Simulation summary

Crystal & Symmetry & Case & Theory & Remark & Mean atomic volume [Å³ per atom] & observed \\
\hline
Zr$_3$N$_4$ & No. 166 & - & PET-OMat-S (machine-learned potential) & - & 12 & Zr3N4 (I-43d): volume 10.94 Å³/atom (diffraction) \\
TaRuGe & P-6m2 & - & r²SCAN & - & 15 & - \\
tetragonal CHN & I4mm & at 2 GPa & HSE06+D3 & - & 11 & - \\
HgCd3Se2Te2 & R3m & -2% biaxial strain in the (10-10) plane & PET-OMAD-S (machine-learned potential) & - & 31 & - \\
SrCaPdNiAs$_4$ & No. 1 & uniaxial strain ∥ [100]: +0.5% & r²SCAN & - & 21 & - \\
Ge7Sn & P-43m & - & MACE-MPA-0 (machine-learned potential) & - & 25 & - \\
Mg$_5$NiIn & No. 123 & +1.5% (001) biaxial strain & TPSS & - & 21 & - \\
GeGaPSe & P3m1 & - & BLYP+D3 & - & 24 & - \\
Pt$_2$ZnGe$_2$ & No. 164 & under an applied pressure of 8 GPa & HSE & - & 16 & - \\
ScRhPtSn & I-4m2 & +3% biaxial strain in the (110) plane & GGA-PBEsol & - & 17 & - \\
MnFeNi$_4$Ga$_2$ & No. 123 & uniaxial strain ∥ [001]: +1% & HISS & doubtful: it relaxed to a cell whose proportions differ from the given one's by over 8% & 12 & - \\
CrMoCN & P3m1 & - & SevenNet-l3i5 (machine-learned potential) & - & 10 & - \\